In3As2Sb [P3m1] was studied in PET-OMat-S (machine-learned potential), where its average volume per atom equals 31.9 Å³/atom.
Within GGA-PBEsol, Mn6SiSnC2 [P4/mmm] (biaxial ε∥ = +1.2%, (001) plane) (remark: doubtful) is found to have an energy difference ΔE with respect to the unstrained lattice of 5.459 meV atom⁻¹.
Measurements on unstrained NiAl (CsCl structure, Pm-3m) find a band gap of 0 eV (metallic, no gap). Within LAK, NiAl (nickel monoaluminide) [R-3m] (under uniaxial strain of +1.6% in the [1-100] direction) is found to have a calculated band gap of 0.00 eV.
When YTaO4 (P2/c) is measured, the optical gap is 5.1 eV (at an unstated temperature, from absorption and luminescence, on a powder). Within HSE06@PBE, M'-yttrium tantalate (relaxed from the Pc structure) is found to have a calculated band gap of 5.93 eV.
Within revPBE, intermetallic Ag3Hg [Pm-3m] is found to have an average volume per atom of 19.2 Å³/atom.
TaSi3C2Ge2 [Pm] was studied in GGA-PBE, where its average Ta-site bond length (first coordination sphere) equals 2.255 angstrom.
Co3Ni3PdZn [P4mm] was studied in GGA-PBEsol, where its density of states N(E) averaged over approximately EF ± 0.2 eV equals 1.190 states/eV per atom, its spin polarization near the Fermi level equals -72.79 % and its largest local spin magnetic moment μ_spin equals 1.743 μB.
Mo4S5Se3 [P3m1] (biaxial ε∥ = -1%, (0001) plane) was studied in GFN1-xTB (tight binding) (remark: doubtful: it relaxed to a cell whose proportions differ from the given one's by over 8%), where its harmonic mean of the directional hole effective masses equals 1.656 m₀, its energy difference ΔE with respect to the unstrained lattice equals 2.048 meV atom⁻¹ and its mean in-plane stress σ∥ (positive = tensile) equals -1.790 GPa.
Within revPBE, Ta3Nb2C5 (tantalum niobium carbide) [I4/mmm] is found to have a density of states N(E) averaged over approximately EF ± 0.2 eV of 0.338 states/eV per atom.
Within PBE+U, ScCu2InO4 [C2/m] is found to have a calculated minimum direct energy gap of 1.288 eV.
Within GFN1-xTB (tight binding), SnGe (tin germanide) [F-43m] is found to have an average volume per atom of 28.3 Å³/atom.
RuPtNi2Ge4 (ruthenium platinum nickel germanide) [Pm] was studied in LAK, where its average volume per atom equals 14.9 Å³/atom.